MgGeSi2P4 (I-4) by DFT (r2SCAN) -> calculated bandgap 0.00 eV
rock salt NbC (Fm-3m), biaxial ε∥ = +2.4%, (001) plane by PET-MAD-S 1.6 (machine-learned potential) -> strain-induced change in total energy 21.70 meV/atom, mean biaxial stress (tension positive) 13.06 GPa
HfTiNO (R3m) by DFT (PBEsol) -> a-axis length 3.105 Å, c 15.13 Å, crystal density 10.11 g/cm3, nearest-neighbor distance averaged over all atoms 2.146 Å
AuAgK4SbAs (Cm) by HSE06@PBE -> calculated direct band gap 1.768 eV
alpha-PbO2-type SnO2 by r²SCAN+D3(BJ) -> static dielectric constant 11.6; vs experiment: SnO2 (cassiterite, P42/mnm): static permittivity = 14 (natural mineral grains)
NbTaS5 (Amm2) by DFT (PBE) -> volume 24.7 Å3/atom
open-framework Si (Si24) by GFN1-xTB (tight binding) -> average electron effective mass 0.41 m₀; vs experiment: Si (phase not stated): electron mass = 0.19 m_e (lowest value of the anisotropic mass)
ordered Sn0.125Si0.875 (Pm), (001) in-plane biaxial strain of +1%, no out-of-plane cell relaxation by RPBE -> calculated bandgap 0.19 eV
NbVO4 (Cmmm), biaxial ε∥ = -1%, (100) plane by DFT (PBE) -> DOS near EF (about ±0.2 eV) 0.534 states/eV per atom, DOS spin polarization near EF 82.87 %, max. atomic spin moment ms 1.549 Bohr magnetons, strain-induced change in total energy 3.704 meV/atom, mean biaxial stress (tension positive) -4.989 GPa
CrN (P-6m2) by DFT-LDA -> DOS near EF (about ±0.2 eV) 0.640 states/eV per atom, avg. Fermi velocity vF 3.592 10⁵ m/s
Al3Mo (I4/mmm) by DFT (PBEsol) -> lowest optical phonon frequency at Γ (imaginary shown as negative) 197.8 1/cm
demicheleite-(Br) (BiSBr), biaxial ε∥ = +1.5%, (100) plane by PBE+D3 -> strain-induced change in total energy 2.238 meV/atom, mean biaxial stress (tension positive) 0.807 GPa
SnTiS2Se2, 2D sheet, in the unit cell of HfSnS2Se2 by DFT (r2SCAN) -> nearest-neighbor distance averaged over all atoms 2.561 Å, height difference Δz between the highest and lowest atoms 3.103 Å, average distance from the Ti site to its 6 nearest neighbors 2.534 Å
rock-salt ScSb (Fm-3m), -1% uniaxial strain along [001] by SevenNet-0 (machine-learned potential) -> volume 25.7 Å3/atom; vs experiment: unstrained ScSb (Fm-3m): volume = 25.14 Å³/atom (diffraction)
Cu2LiP2 (I4/mmm), under uniaxial strain of -1.2% in the [001] direction by DFT (PBE) -> volume 14.4 Å3/atom; vs experiment: unstrained Cu2LiP2 (I4/mmm): volume = 14.43 Å³/atom (diffraction)
CuPt-ordered InGaSb2 (R3m) by SevenNet-l3i5 (machine-learned potential) -> volume 33.3 Å3/atom